crystal & measured & theory & effective isotropic shear modulus μ [GPa] & tensile modulus (isotropic) [GPa] & ν_iso & single-crystal elastic constant C11 [GPa] & single-crystal elastic constant C12 [GPa] & single-crystal elastic constant C13 [GPa] \\
\hline
rutile MnF2 & shear modulus = 30.84 GPa (rutile, 298 K, Hill average from single-crystal elastic constants, resonance), Poisson's ratio = 0.341 (rutile, 300 K, Hill average of single-crystal constants, pulse ultrasonic), C11 = 101.9 GPa (295 K, average of earlier room-temperature measurements), C12 = 81.6 GPa (rutile, single crystal, ultrasonic light diffraction), C13 = 72.6 GPa (single crystal, 200 K, ultrasonic velocity) & OFR2 & 26.0 & 71.7 & 0.376 & 106 & 90.1 & 81.5 \\